monoclinic ordered Sn₀.₁Ge₀.₁Si₀.₈C (Pm) (+5.4% shear strain between [001] and [010]) was studied in HSE06@PBE, where its calculated smallest direct gap equals 2.016 eV.
Experiment gives unstrained CdTe (F-43m) a band gap of 1.45 eV (298 K). Within PBE+D3(BJ), zinc-blende CdTe (F-43m) (+1.2% uniaxial strain along [001]) is found to have a calculated smallest direct gap of 0.754 eV.
orthorhombic ordered Hg₀.₄Zn₀.₆S₀.₈Se₀.₂ (Imm2) (+1.5% shear strain between [100] and [010]) was studied in PBE, where its calculated smallest direct gap equals 0.370 eV.
In the lab, PbTe (rocksalt, Fm-3m) at ambient pressure shows a smallest direct gap of 0.32 eV (300 K, direct). rock-salt PbTe (Fm3̄m) (at 3 GPa) was studied in PBE, where its calculated smallest direct gap equals 0.574 eV.
tetragonal SrAl₂HfO₆ (P4/mmm) was studied in LDA, where its calculated smallest direct gap equals 2.661 eV.
trigonal Cs₂CuScCl₆ (P3̄m1) (on the lattice of Cs2CuAlCl6) was studied in PBE0, where its calculated smallest direct gap equals 4.357 eV.
trigonal GaAl₂As₂Sb (P3m1) was studied in B3PW91, where its calculated smallest direct gap equals 1.094 eV.
Within HSE06@PBE, monoclinic ordered AsSbSe₀.₅Te₂.₅ (Pm) (+0.5% biaxial strain in the (001) plane) (remark: doubtful: the k-points may have missed a band edge, or a crossing of bands) is found to have a calculated smallest direct gap of 0.351 eV.
Within r2SCAN, monoclinic ordered Ge₀.₃₇₅Si₀.₆₂₅ (Pm) is found to have a calculated smallest direct gap of 0.699 eV.
Within PBE, tetragonal BaAl₂HfO₆ (P4/mmm) is found to have a calculated smallest direct gap of 2.673 eV.
GeSi5N8 (Pm) (+1.6% biaxial strain in the (001) plane) was studied in HSE06@PBE, where its calculated smallest direct gap equals 5.583 eV.
orthorhombic ordered Sc₀.₆Al₀.₄N (Immm) (+1% biaxial strain in the (001) plane) was studied in PBE, where its calculated smallest direct gap equals 1.093 eV.
As measured, SrHfO3 (Pnma) has a band gap of 6.1 eV (film, spectroscopic ellipsometry). Within rev-vdW-DF2, cubic SrHfO3 (Pm-3m) is found to have a calculated smallest direct gap of 4.197 eV.
Experiment gives MoSe1.5Te0.5 (alloy, P63/mmc) an optical gap of 1.42 eV (1 layer, photoluminescence peak). Within HSE06, trigonal ordered MoSe₁.₅Te₀.₅ (P3m1) is found to have a calculated smallest direct gap of 1.498 eV.
rhombohedral ordered InAl₀.₅Ga₀.₅O₃ (R3) was studied in HSE06@PBE, where its calculated smallest direct gap equals 3.780 eV.
Pb2TeS (Cm) was studied in B3LYP, where its calculated smallest direct gap equals 1.732 eV.
rhombohedral Ag₃AsSe₃ (R3c) was studied in HSE06@PBE, where its calculated smallest direct gap equals 1.953 eV.
Within GW (G0W0 from PBE), MoSeTe (P-6m2) (remark: doubtful) is found to have a calculated smallest direct gap of 1.279 eV.
Experimentally, unstrained ZnTe (F-43m) has a band gap of 2.3 eV (bulk). hexagonal ZnTe (P6₃mc) (-0.5% uniaxial strain along [0001]) was studied in r2SCANh, where its calculated smallest direct gap equals 2.564 eV.
tetragonal PbGeSi₁₄ (P4̄2m) (+2% biaxial strain in the (100) plane) was studied in r2SCAN (remark: doubtful: the gap is so narrow that the bands may be crossed or inverted), where its calculated smallest direct gap equals 0.038 eV.
Within PBEsol, monoclinic ordered YSc₀.₅In₀.₅N₂ (P2/m) (-0.8% biaxial strain in the (001) plane) is found to have a calculated smallest direct gap of 0.680 eV.
Within PBE+D3, tetragonal ordered Mg₀.₅Cd₀.₂₅Zn₀.₂₅O (P4/mmm) (-1% biaxial strain in the (110) plane) is found to have a calculated smallest direct gap of 2.365 eV.
monoclinic Ga₆AlAs₆Sb (Cm) was studied in PBEsol, where its calculated smallest direct gap equals 0.289 eV.
WHf2SiO8 (Pm) (at 3 GPa) was studied in r2SCAN (remark: doubtful: the gap is so narrow that the bands may be crossed or inverted), where its calculated smallest direct gap equals 0.340 eV.
Within r2SCAN, ScGaAl2N4 (Pm) (+4.5% biaxial strain in the (010) plane, other dimensions held) is found to have a calculated smallest direct gap of 3.174 eV.
orthorhombic Li₂Si₂O₅ (Ccc2) was studied in GLLB-SC, where its calculated smallest direct gap equals 9.335 eV.
tetragonal NaMgAs (P4/nmm) (-1.5% uniaxial strain along [100], other dimensions held) was studied in PBEsol, where its calculated smallest direct gap equals 0.998 eV.
SnSi3C4 (P-43m) (-0.5% uniaxial strain along [111]) was studied in GW (G0W0 from PBE), where its calculated smallest direct gap equals 2.450 eV.
Within PBE, InAl3O6 (R3) is found to have a calculated smallest direct gap of 3.817 eV.
Within GFN1-xTB (tight binding), trigonal ordered WS₀.₅Se₁.₅ (P3m1) is found to have a calculated smallest direct gap of 1.667 eV.
Within revTPSS, tetragonal InGa₂B₂P₅ (I4̄m2) (+0.5% biaxial strain in the (001) plane) is found to have a calculated smallest direct gap of 0.464 eV.
Within HSE06@PBE, orthorhombic ordered Sn₀.₅Ge₀.₅Se (Cmc2₁) (+0.8% biaxial strain in the (100) plane) is found to have a calculated smallest direct gap of 0.423 eV.